DFT results

Q: What does DFT-PBEsol give for CsF<sub>2</sub>Tl in P4/mmm, tetragonal?
A: The cell volume per atom is 24 Å3/atom.

Task: estimate the PET-OMat-S+D3(BJ) (machine-learned potential) result for Zr2Br5Cl3 in P1 (+1.2% biaxial strain in the (010) plane).
Answer: cell volume per atom 32 Å3/atom

Task: estimate the DFT-PBE result for CdGdHgPt in F-43m, cubic (+0.8% strain applied along the [111] axis).
Answer: cell volume per atom 22 Å3/atom

Task: estimate the DFT-PBE result for CdIn<sub>2</sub>Se<sub>4</sub> in I-42m, tetragonal.
Answer: cell volume per atom 30 Å3/atom

Q: What does revPBE give for rock-salt CTi?
A: The cell volume per atom is 10 Å3/atom.
As measured, it has a volume of 10.13 Å³/atom (diffraction).

Q: What does optB88-vdW give for Ag?
A: The cell volume per atom is 18 Å3/atom.
In the lab, it shows a volume of 17.06 Å³/atom (diffraction).

Task: estimate the PET-OMat-S (machine-learned potential) result for La<sub>4</sub>NiO<sub>8</sub>Pd in C2/m, monoclinic (3 GPa) (remark: not the ground state).
Answer: cell volume per atom 15 Å3/atom

Task: estimate the DFT-PBE result for IrO<sub>2</sub> in P4<sub>2</sub>/mnm, tetragonal.
Answer: cell volume per atom 11 Å3/atom
Experiment gives it a volume of 10.68 Å³/atom (diffraction).

Q: What does DFT-r2SCAN give for O<sub>4</sub>ScTa in P-4m2, tetragonal (3 GPa)?
A: The cell volume per atom is 10 Å3/atom.

Q: What does rigid-ion Morse (force field) give for Ba<sub>2</sub>O<sub>6</sub>SnTi in P4/mmm, tetragonal (+1% strain applied along the [100] axis)?
A: The cell volume per atom is 13 Å3/atom.

Task: estimate the PBE+D3 result for AlBNSb in P-6m2.
Answer: cell volume per atom 17 Å3/atom

Task: estimate the PBE+D3(BJ) result for TaMoS4 in P-6m2 (+3.6% biaxial strain in the (0001) plane).
Answer: cell volume per atom 19 Å3/atom

Q: What does PET-OMat-S (machine-learned potential) give for Ge<sub>2</sub>MnZn<sub>2</sub> in Imm2, orthorhombic?
A: The cell volume per atom is 18 Å3/atom.

Task: estimate the GFN1-xTB (tight binding) result for 2H-AsGa.
Answer: cell volume per atom 24 Å3/atom
In experiments on AsGa (F-43m), the volume is 22.59 Å³/atom (diffraction).

Task: estimate the TPSS result for NiSi in Pmmn, orthorhombic (-1.5% strain applied along the [100] axis).
Answer: cell volume per atom 11 Å3/atom
As measured, unstrained NiSi (Pnma) has a volume of 12.15 Å³/atom (diffraction).

Q: What does DFT-PBEsol give for Si<sub>8</sub>TaW<sub>2</sub>Zr in C222, orthorhombic (-2% strain applied along the [100] axis)?
A: The cell volume per atom is 14 Å3/atom.

Task: estimate the PET-OMAD-S (machine-learned potential) result for rutile GeO2 in P42/mnm (-0.75% uniaxial strain along [001]).
Answer: cell volume per atom 9 Å3/atom
Experimentally, unstrained GeO2 (P42/mnm) has a volume of 9.22 Å³/atom (diffraction).

Task: estimate the MACE-MPA-0 (machine-learned potential) result for A15 IrMo<sub>3</sub> ((001) plane strained biaxially by -1.2%).
Answer: cell volume per atom 15 Å3/atom

Q: What does DFT-r2SCAN give for LaScAl2O6 in I-42m?
A: The cell volume per atom is 10 Å3/atom.

Q: What does DFT-PBEsol give for AsGa<sub>2</sub>N in P-4m2, tetragonal?
A: The cell volume per atom is 16 Å3/atom.

Task: estimate the DFT-r2SCAN result for GeS<sub>2</sub>Sb<sub>2</sub>Te<sub>2</sub> in Cm, monoclinic (1.5 GPa).
Answer: cell volume per atom 29 Å3/atom

Task: estimate the WC result for cubic BaF<sub>2</sub> in Fm-3m, cubic.
Answer: cell volume per atom 19 Å3/atom
When it is measured, the volume is 19.86 Å³/atom (diffraction).

Task: estimate the DFT-PBE result for rutile O<sub>2</sub>Sn ((001) plane strained biaxially by +1.6%).
Answer: cell volume per atom 13 Å3/atom
As measured, unstrained O2Sn (P42/mnm) has a volume of 11.92 Å³/atom (diffraction).

Q: What does optB88-vdW give for 3R-NbS2 in R3m?
A: The cell volume per atom is 20 Å3/atom.